1. CoIn2Cu (P4/mmm): HSE06 (remark: not the ground state; doubtful: it relaxed to a cell whose proportions differ from the given one's by over 8%) mean atomic volume 17.5 Å³/atom
2. ZnAl2O4 spinel (Fd-3m), -1% biaxial strain in the (001) plane: PBEsol mean atomic volume 9.4 Å³/atom [lab value: unstrained ZnAl2O4 (Fd-3m): volume 9.44 Å³/atom (diffraction)]
3. GeSi2 (I-4m2): r2SCAN mean atomic volume 20.9 Å³/atom
4. TlNO3 (thallium(I) nitrate) (R3m): SevenNet-0 (machine-learned potential) mean atomic volume 18.1 Å³/atom [lab value: TlNO3 (Pnma): volume 15.61 Å³/atom (300 K, diffraction)]
5. Au2ZnSnS3Se (P1): PBEsol mean atomic volume 22.4 Å³/atom
6. InAl4SbAs4 (Imm2), +0.5% biaxial strain in the (001) plane: AM05 mean atomic volume 25.4 Å³/atom
7. KAgC2 (P4/mmm): PET-OMAD-S (machine-learned potential) mean atomic volume 23.5 Å³/atom
8. Ti2Cr (Cmcm), -0.5% (001) biaxial strain: HSE06 mean atomic volume 15.0 Å³/atom
9. Mg4HgS2Se3 (R3m): PBEsol mean atomic volume 25.2 Å³/atom
10. Mg2ZnO3 (P4/nmm), +1.5% uniaxial strain parallel to [100]: rigid-ion Morse (force field) mean atomic volume 9.4 Å³/atom
11. AgAsO3 (C2/m): SevenNet-0 (machine-learned potential) mean atomic volume 12.8 Å³/atom [lab value: AgAsO3 (Pca21): volume 13.57 Å³/atom (diffraction)]
12. In2GaBP3Sb (Amm2): r²SCAN+SOC mean atomic volume 22.3 Å³/atom
13. Ag4NiAu (P4/mmm): PBEsol mean atomic volume 15.6 Å³/atom
14. CdHgZn2Te2Se2 (Cm): r2SCAN mean atomic volume 28.8 Å³/atom
15. Sc4Au3In (R-3m): r²SCAN+SOC mean atomic volume 20.0 Å³/atom
16. YNi2Ga (P6_3/mmc): OFR2 mean atomic volume 15.9 Å³/atom
17. LiCu3TiSe4 (P-43m): HISS mean atomic volume 21.0 Å³/atom
18. BeHgS2 (P-4m2): LDA mean atomic volume 18.6 Å³/atom
19. SiSn (P-6m2): SOGGA11 mean atomic volume 27.1 Å³/atom
20. Ba4Hf3ZrO12 (P4/mmm): r2SCAN mean atomic volume 14.7 Å³/atom
21. CrS2 (chromium disulfide) (Pa-3): SevenNet-l3i5 (machine-learned potential) mean atomic volume 15.7 Å³/atom
22. Nb2TaRh (P4/mmm): PBEsol mean atomic volume 16.6 Å³/atom
23. delta-Sb2Te: r²SCAN+D3(BJ) mean atomic volume 31.7 Å³/atom
24. Al3As2Sb (I-4m2), +0.75% (110) biaxial strain: r2SCAN mean atomic volume 25.2 Å³/atom